Task: estimate the DFT-r2SCAN result for Na₃₂PdO₁₅ (Im-3m).
Answer: calculated band gap 2.1 eV

Q: What does DFT-PBE give for ZrAsS (P4/nmm)?
A: The density is 5.93 g/cm³, the energy above competing phases is 88 meV/atom, the cohesive energy is 5.20 eV/atom and the states at Fermi level is 0.44 per eV per atom.

Q: What does DFT-r2SCAN give for BaB₂O₄ (P2₁/c)?
A: The volume is 14 Å³/atom.
Experiment gives BaB2O4 (R3c) a volume of 13.72 Å³/atom (298 K, diffraction).

Task: estimate the r2SCAN+rVV10 result for CaSnPBr (R3m).
Answer: formation energy -1.2 eV/atom

Q: What does an independent-particle absorption spectrum (r2SCAN, shifted to HSE06's gap) give for RbBe₂F₅ (C2) (gap: HSE06, wavelength: 589, thickness: 500)?
A: The calculated height of the onset of absorption above the band gap is 0.09 eV, the spread of the onset of absorption between polarisations is 0.65 eV, the absorption coefficient at 589 nm is 0.00 per μm, the limiting solar efficiency of a film 500 nm thick is 0.0 %, the refractive index at 589 nm is 1.34 and the birefringence at 589 nm is 0.005.
Experimentally, RbBe2F5 (phase not stated) has a refractive index of 1.332 (mean index).

Q: What does DFT-PBEsol give for LiAgAu₂ (P4/mmm)?
A: The formation energy is -0.3 eV/atom.

Task: estimate the DFT-PBEsol result for Sc₅Zr₃In₄N₄ (P3m1).
Answer: lowest plasma frequency of any direction 0.58 eV, highest plasma frequency of any direction 4.47 eV, root-mean-square Fermi velocity 4.93 10⁵ m/s, resistivity times mean free path 19.5 10⁻¹⁶ Ω m², resistivity times mean free path, along the best axis 13.1 10⁻¹⁶ Ω m² and resistivity times mean free path, along the worst axis 604.4 10⁻¹⁶ Ω m²

Task: estimate the Boltzmann equation in PET-MAD (on a structure that the potential relaxed and DFT didn't) result for delafossite CuScO₂ (R-3m) (temperature: 300).
Answer: free path beyond which half of the heat is carried at 300 K by the Boltzmann equation in a learned potential 93.6 nm